- Pt6GeSi2 (space group P-62m), +1% biaxial strain in the (0001) plane: GGA-PBE lattice constant a 6.735 Å, c-axis length 3.507 Å, ρ 15.66 g/cm³, average distance from each atom to its closest neighbor 2.458 Å, min. Si–1NN distance 2.389 Å, maximum first-shell Si–neighbour separation r_max 2.389 Å
- SnSi3C2Ge2 (space group Pmm2), +0.75% uniaxial strain along [010]: GGA-PBEsol lattice constant a 3.187 Å, unit cell dimension b 3.810 Å, c-axis length 10.75 Å, ρ 4.736 g/cm³, average distance from each atom to its closest neighbor 2.073 Å, min. Ge–1NN distance 2.360 Å
- Mg2CdZnO4 (space group R3m): GGA-PBE lattice constant a 3.102 Å, c-axis length 30.85 Å, ρ 5.626 g/cm³, average distance from each atom to its closest neighbor 2.174 Å
- AlScBi2O6 (space group P4/mmm): GGA-PBE lattice constant a 3.960 Å, c-axis length 7.776 Å, ρ 7.980 g/cm³, average distance from each atom to its closest neighbor 2.080 Å
- ReMo3S8 (space group P-6m2): PBE+D3(BJ) lattice constant a 3.144 Å, c-axis length 23.97 Å, ρ 5.911 g/cm³, average distance from each atom to its closest neighbor 2.398 Å, min. S–1NN distance 2.396 Å, maximum first-shell S–neighbour separation r_max 2.400 Å
- BeZrSi (space group P6_3/mmc), -1% biaxial strain in the (11-20) plane: GGA-PBEsol lattice constant a 3.689 Å, c-axis length 7.081 Å, ρ 5.071 g/cm³, average distance from each atom to its closest neighbor 2.340 Å, min. Zr–1NN distance 2.755 Å, maximum first-shell Zr–neighbour separation r_max 2.785 Å [observed: unstrained BeZrSi (filled NiAs type, P63/mmc): a = 3.71, c = 7.19 Å (X-ray diffraction), density 4.95 g/cm³ (X-ray diffraction)]
- Cr2Ta5WN8 (space group C2/m), spins ferromagnetic: GGA-PBEsol lattice constant a 9.802 Å, unit cell dimension b 5.731 Å, c-axis length 5.648 Å, ρ 13.66 g/cm³, average distance from each atom to its closest neighbor 2.142 Å, lattice angle β of the conventional cell 90.06 deg
- WNbSi4 (space group C2/m), -3% biaxial strain in the (001) plane: r2SCAN meta-GGA lattice constant a 8.353 Å, unit cell dimension b 3.143 Å, c-axis length 6.606 Å, ρ 8.004 g/cm³, average distance from each atom to its closest neighbor 2.588 Å, min. Si–1NN distance 2.584 Å
- SnPbO2S (space group P4/mmm), at 3 GPa: GGA-PBEsol lattice constant a 4.048 Å, c-axis length 4.985 Å, ρ 7.927 g/cm³, average distance from each atom to its closest neighbor 2.285 Å
- LaGa2 (space group P6/mmm): GGA-PBEsol lattice constant a 4.274 Å, c-axis length 4.378 Å, ρ 6.675 g/cm³, average distance from each atom to its closest neighbor 2.744 Å [observed: a = 4.313, c = 4.415 Å (diffraction)]
- SnCrNaO4 (space group Imma): PBE+U lattice constant a 6.246 Å, unit cell dimension b 6.450 Å, c-axis length 8.924 Å
- In3Ag2Au (space group Amm2), -1% uniaxial strain along [100]: DFT-LDA lattice constant a 4.362 Å, unit cell dimension b 3.296 Å, c-axis length 16.16 Å, ρ 10.82 g/cm³, average distance from each atom to its closest neighbor 2.841 Å, min. Au–1NN distance 2.832 Å